Simulation summary

* antifluorite Rb2S (Fm-3m): PBE formation energy -1.02 eV/atom; vs lab value: formation enthalpy -362 kJ/mol, or -1.25 eV/atom (298 K, thermochemical tables)
* cubic Fe12NiN4 (Im-3): r2SCAN formation energy 0.01 eV/atom
* tetragonal CsNaTe (P4/nmm): r2SCAN+rVV10 formation energy -1.24 eV/atom
* Cs3YF6 (Fm-3m): PBE formation energy -3.29 eV/atom
* trigonal CoU2O6 (P321): HSE06 formation energy -3.13 eV/atom
* rhombohedral NaErTe2 (R-3m): r2SCAN+rVV10 formation energy -1.55 eV/atom
* rhombohedral CaNi2Pt (R-3m): PBE formation energy -0.40 eV/atom
* β-TeO2: r2SCAN formation energy -1.06 eV/atom; vs lab value: formation enthalpy -77.1 kcal/mol (tellurite)
* BPH3F5 (P1): r2SCAN+D4 formation energy -1.92 eV/atom
* tetragonal BaCu2ZnSe3 (P42/mmc): r2SCAN+rVV10 formation energy -0.84 eV/atom
* triclinic NaBTeO5 (P-1): r2SCAN formation energy -1.70 eV/atom
* CaMnCo3B4 (P-1): r2SCAN formation energy -0.32 eV/atom
* rhombohedral LiLuS2 (R-3m): r2SCAN+rVV10 formation energy -2.11 eV/atom
* rhombohedral Pt2AgCd7 (R-3m): r2SCAN formation energy -0.18 eV/atom
* rhombohedral Fe2Co2Zn (R-3m): r2SCAN formation energy -0.08 eV/atom
* tetragonal V5Ge2Si (I4/mcm): r2SCAN formation energy -0.51 eV/atom